Ni6GeBi3S4 (Cm) / r2SCAN+rVV10 / cell volume per atom: 17.1 A^3/atom
monoclinic Cr1 Fe5 N2 (C2) / PBE / cell volume per atom: 10.1 A^3/atom
tetragonal H4 K1 Tl1 (I4<sub>1</sub>/a) / r²SCAN / cell volume per atom: 17.2 A^3/atom
T′-La<sub>2</sub>PdO<sub>4</sub> (I4/mmm) / HSE06 / cell volume per atom: 14.7 A^3/atom; vs measured: volume 14.82 Å³/atom (diffraction)
tetragonal Cd2 Si2 Sr1 (I4/mmm) / r²SCAN / cell volume per atom: 22.5 A^3/atom
Na8Tl3In3Ga2 (R3m) / r²SCAN / cell volume per atom: 23.9 A^3/atom
cubic beryllium dichloride (BeCl<sub>2</sub>) (I-43d) / r²SCAN / cell volume per atom: 24.0 A^3/atom; vs measured: BeCl2 (Ibam): volume 22.58 Å³/atom (diffraction)
rhombohedral C1 I2 La2 (R-3m) / rev-vdW-DF2 / cell volume per atom: 31.1 A^3/atom
SmNi2Ge2 (P4/nmm) / PBE / cell volume per atom: 16.5 A^3/atom
tetragonal Ga1 Gd1 Li2 S4 (I-42m) / r²SCAN / cell volume per atom: 18.9 A^3/atom
monoclinic Fe1 O6 Ru1 Sr2 (P2<sub>1</sub>/c) / r2SCAN+U / cell volume per atom: 12.1 A^3/atom
monoclinic Lu5 Nb3 O20 Ta2 (C2/c) / r2SCANh / cell volume per atom: 11.8 A^3/atom
monoclinic Cr2 O6 Ta1 (C2/m) / r2SCAN+U+rVV10 / cell volume per atom: 10.3 A^3/atom
tetragonal Ca1 Co2 H6 Mg1 (P4/mmm) / r²SCAN / cell volume per atom: 8.0 A^3/atom
orthorhombic B1 Li6 N3 (Pmmm) / r²SCAN / cell volume per atom: 10.5 A^3/atom
monoclinic Ac2 Rb2 S3 Se1 (Pm) / r2SCAN+rVV10 / cell volume per atom: 33.3 A^3/atom